First-principles data

crystal & symmetry & case & functional & remark & average volume per atom [Å^3/atom] & experimental value \\
\hline
rhombohedral Ba₂LaO₆Ru & R3̄ & - & PBE0 & not the ground state & 15.5 & Ba2LaO6Ru (P-1): volume = 15.59 Å³/atom (diffraction) \\
La$_2$CdAl$_7$ & #99 & - & r2SCAN & - & 21.7 & - \\
SrCu$_2$O$_2$ & #141 & +2% uniaxial deformation along [001] & r²SCAN+D4 & - & 14.4 & - \\
TiRhAl5 & P4/mmm & - & HSE06 & - & 15.9 & - \\
Ta5Pt & Cmmm & - & HSE06 & - & 17.4 & - \\
NaIrS2 & R-3m & - & r2SCAN & - & 17.8 & - \\
AlB2-type MgB$_2$ & - & - & PBEsol & - & 9.5 & volume = 9.68 Å³/atom (diffraction) \\
Sr3Sc2Cu2O5Se2 & I4/mmm & - & PBEsol & - & 15.6 & - \\
CoNiSn2 & P-3m1 & - & PBEsol & - & 16.6 & - \\
Y$_6$P$_3$TeS$_2$ & #12 & - & HSE06 & - & 23.2 & - \\
Rh$_3$CuAl$_4$ & #123 & - & BEEF-vdW & - & 13.6 & - \\
AuGeAs$_2$ & #12 & +2% biaxial strain parallel to (100) & PBEsol & - & 20.2 & - \\
LiIrBiAsO$_6$ & #146 & - & HSE06 & - & 12.3 & - \\
TiNbMoZn & #99 & -2% uniaxial deformation along [001] & rVV10 & - & 16.3 & - \\
Cu$_2$Te$_2$S & #12 & - & PBEsol & - & 21.9 & - \\
Ta$_2$Ni$_4$Al$_3$Ge$_3$ & #139 & - & SCAN+rVV10 & - & 13.1 & - \\